First-principles data

Sr₆MnIn(BO₃)₆ in No. 2 was studied in r2SCAN+U (remark: without LO-TO splitting), where its highest optical phonon frequency at Γ equals 1318 1/cm.
Within r2SCAN+rVV10, CsAuO in I4/mmm (remark: without LO-TO splitting) is found to have a highest optical phonon frequency at Γ of 549 1/cm.
Within r2SCAN, Ca₂PtScO₆ in No. 14 (remark: without LO-TO splitting) is found to have a highest optical phonon frequency at Γ of 736 1/cm.
Within r2SCAN+rVV10, YAgTe₂ in No. 113 (remark: without LO-TO splitting) is found to have a highest optical phonon frequency at Γ of 165 1/cm.
La₃AlO₆ in No. 36 was studied in r2SCAN (remark: without LO-TO splitting), where its highest optical phonon frequency at Γ equals 717 1/cm.
Ba₂Co(AsO₄)₂ in No. 2 was studied in r2SCAN+U (remark: without LO-TO splitting), where its highest optical phonon frequency at Γ equals 851 1/cm.
TiTa(PO₄)₃ in No. 161 was studied in r2SCAN (remark: without LO-TO splitting), where its highest optical phonon frequency at Γ equals 1279 1/cm.
Within r2SCAN, LuRuO₄ in No. 14 (remark: without LO-TO splitting) is found to have a highest optical phonon frequency at Γ of 766 1/cm.
Na₂Mg(SO₄)₂·4H₂O in No. 14 was studied in r2SCAN (remark: without LO-TO splitting), where its highest optical phonon frequency at Γ equals 3537 1/cm.
Ba₂CuUO₆ in No. 139 was studied in r2SCAN (remark: has imaginary modes; without LO-TO splitting), where its highest optical phonon frequency at Γ equals 734 1/cm.
Sm₂Zn(SO₄)₂(TeO₃)₂ in No. 2 was studied in r2SCAN (remark: without LO-TO splitting), where its highest optical phonon frequency at Γ equals 1168 1/cm.
Within r2SCAN+U, V₅O₁₂ in No. 5 (remark: without LO-TO splitting) is found to have a highest optical phonon frequency at Γ of 1063 1/cm.
LiAuF₄ in No. 15 was studied in r2SCAN (remark: without LO-TO splitting), where its highest optical phonon frequency at Γ equals 589 1/cm.
Within r2SCAN+rVV10, RhTe₆Br₃ in No. 167 (remark: without LO-TO splitting) is found to have a highest optical phonon frequency at Γ of 206 1/cm.
Within r2SCAN, In₃GaO₆ in No. 206 (remark: without LO-TO splitting) is found to have a highest optical phonon frequency at Γ of 643 1/cm.
Within r2SCAN, RbPd₂F₅ in No. 74 (remark: without LO-TO splitting) is found to have a highest optical phonon frequency at Γ of 526 1/cm.
Within r2SCAN, YbCN₃H₃ in No. 176 (remark: without LO-TO splitting) is found to have a highest optical phonon frequency at Γ of 3408 1/cm.
Within r2SCAN, Na3B3O4(OH)4 in Cc (remark: without LO-TO splitting) is found to have a highest optical phonon frequency at Γ of 3444 1/cm.
Within r2SCAN, SrCa6O(PO4)4 in R-3m (remark: has imaginary modes; without LO-TO splitting) is found to have a highest optical phonon frequency at Γ of 1097 1/cm.
Ba₂GeS₄ in No. 11 was studied in r2SCAN+rVV10 (remark: without LO-TO splitting), where its highest optical phonon frequency at Γ equals 410 1/cm.
LaIrP in No. 109 was studied in r2SCAN (remark: without LO-TO splitting), where its highest optical phonon frequency at Γ equals 332 1/cm.
TlSmP₂Se₆ in No. 4 was studied in r2SCAN+rVV10 (remark: without LO-TO splitting), where its highest optical phonon frequency at Γ equals 503 1/cm.
2H-NbSe₂ was studied in r2SCAN+rVV10 (remark: without LO-TO splitting), where its highest optical phonon frequency at Γ equals 300 1/cm.
Within r2SCAN+rVV10, Cs₃AuO in No. 194 (remark: without LO-TO splitting) is found to have a highest optical phonon frequency at Γ of 337 1/cm.
MgCd₄S₅ in No. 160 was studied in r2SCAN+rVV10 (remark: without LO-TO splitting), where its highest optical phonon frequency at Γ equals 376 1/cm.
Mn11Pd21 in P4/mmm was studied in r2SCAN (remark: without LO-TO splitting), where its highest optical phonon frequency at Γ equals 236 1/cm.
Within r2SCAN, Cd₂Os₂O₇ in No. 227 (remark: without LO-TO splitting) is found to have a highest optical phonon frequency at Γ of 803 1/cm. As measured, it has a highest zone-centre phonon of 774.3 cm⁻¹ (cubic pyrochlore, single crystal, 15 K, Raman scattering).
yavapaiite-type BaGe(PO₄)₂ was studied in r2SCAN (remark: without LO-TO splitting), where its highest optical phonon frequency at Γ equals 1193 1/cm.
Within r2SCAN, Li3Sc(BO3)2 in P21/c (remark: without LO-TO splitting) is found to have a highest optical phonon frequency at Γ of 1345 1/cm.
Fe₅Ga in No. 65 was studied in r2SCAN (remark: without LO-TO splitting), where its highest optical phonon frequency at Γ equals 301 1/cm.
Within r2SCAN, MgRuSn₄ in No. 140 (remark: without LO-TO splitting) is found to have a highest optical phonon frequency at Γ of 281 1/cm.
Within r2SCAN+rVV10, TlSb3F18 in P-3 (remark: without LO-TO splitting) is found to have a highest optical phonon frequency at Γ of 715 1/cm.